B2 C3 Th3 in P2/m, No. 10, uniaxial strain ∥ [001]: -1% / DFT (r2SCAN) / lattice parameter a: 3.754 Å / b lattice parameter: 3.798 Å / unit cell dimension c: 9.156 Å / density: 9.725 g/cm³ / ⟨d<sub>NN</sub>⟩: 2.058 Å / shortest bond length from Th to its first coordination sphere: 2.486 Å [measured: B2 C3 Th3 (P2/m): a = 3.703 Å (single crystal, single-crystal X-ray diffraction, on the paper's own axes); unstrained B2 C3 Th3 (P2/m): density 9.94 g/cm³ (from unit cell)]
C5 Hf4 Zr1 in R-3m, No. 166, -2.25% isotropic strain within the (0001) plane / DFT (PBEsol) / lattice parameter a: 3.192 Å / unit cell dimension c: 40.51 Å / density: 12.05 g/cm³ / ⟨d<sub>NN</sub>⟩: 2.282 Å / shortest bond length from Hf to its first coordination sphere: 2.278 Å / distance from hafnium to the furthest atom in its first coordination sphere: 2.282 Å
Co1 Fe7 Ni5 Pd1 in P4mm, No. 99, -0.5% isotropic strain within the (001) plane / DFT (PBEsol) / lattice parameter a: 2.502 Å / unit cell dimension c: 24.80 Å / density: 9.091 g/cm³ / ⟨d<sub>NN</sub>⟩: 2.477 Å / shortest bond length from Co to its first coordination sphere: 2.460 Å / distance from cobalt to the furthest atom in its first coordination sphere: 2.502 Å
As3 Bi1 Ga4 in P-4m2, No. 115 / DFT (PBE) / lattice parameter a: 4.181 Å / unit cell dimension c: 11.88 Å / density: 5.696 g/cm³ / ⟨d<sub>NN</sub>⟩: 2.543 Å